Simulation summary

| Crystal | Space group | Theory | Remark | Result | experiment |
|---|---|---|---|---|---|
| delafossite CuFeO2 | R-3m | DFT-PBEsol | doubtful: it relaxed to a cell whose proportions differ from the given one's by over 8% | DOS near E_F (about ±0.2 eV) 0.776 states/eV per atom; average v_F 1.004 10⁵ m/s; degree of spin polarisation around E_F -96.67 %; largest local magnetic moment (spin contribution) 0.950 Bohr magnetons | ordered moment = 4.4 μB (for Fe, by neutron diffraction) |
| Mn1 Ti3 | Immm | DFT-r2SCAN | - | DOS near E_F (about ±0.2 eV) 0.712 states/eV per atom; average v_F 3.076 10⁵ m/s | - |